Calculated properties

Ag3LuCl6 (#148) | HSE06 | calculated band gap Eg 4.35 eV
chromic bromide (CrBr3) (#148) | r2SCAN+U+rVV10 | shear elastic modulus 12.9 GPa | modulus of elasticity in tension 32.3 GPa | Poisson's ratio (μ) 0.25 | density 4.55 g/cm3 | bulk modulus B 19.0 GPa | universal elastic anisotropy (AU) 2.7; vs measured: density 4.68 g/cm³, bulk modulus 23 GPa (rhombohedral layered, ambient-pressure phase, 300 K, high-pressure X-ray powder diffraction)
Pt3Cu2Zn4 (C2/m) | r2SCAN | average volume of platinum atoms by Bader partitioning 18.8 Å3 | average volume of copper atoms by Bader partitioning 11.4 Å3 | average volume of zinc atoms by Bader partitioning 11.0 Å3
ZnNa2S2 (#72) | r2SCAN | energy offset between the first and second valence bands 0.00 eV
Ti2IBr3 (Pmn21) | r2SCAN+U+rVV10 | cell volume per atom 29.4 Å3/atom
Y2BeAlBO7 (P21) | r2SCAN with spin–orbit coupling | hole-band spin splitting 17 meV | k-linear spin-splitting coefficient of the valence band 0.14 eV Å | conduction-band spin splitting Δc 0.00 meV
VCdO3Cl (#62) | HSE06 | calculated direct band gap 4.20 eV | calculated Eg (with SOC) 4.04 eV
LiB15 (#74) | r2SCAN | calculated band gap Eg 0.00 eV
Ga2Au8Si (#12) | r2SCAN | real permittivity ε′ at 633 nm -20 | imaginary part of the dielectric function at 633 nm 24
CrKRb2H6 (#225) | r2SCAN shifted to the HSE06 gap | static refractive index n(0) 1.67 | ε∞ 2.79 | refractive index n (λ = 589 nm) 1.70 | Abbe number (νd) 33 | direct absorption onset at α = 1 μm⁻¹ 5.32 eV | calculated onset energy in excess of the band gap Eg 0.20 eV
potassium copper phosphate (KCuPO4) (#4) | r2SCAN | C46 -10.0 GPa
La3Ca2Ge3 (#193) | r2SCAN | C11 108 GPa | C12 41.2 GPa | C13 20.6 GPa | C33 84.8 GPa | C44 28.9 GPa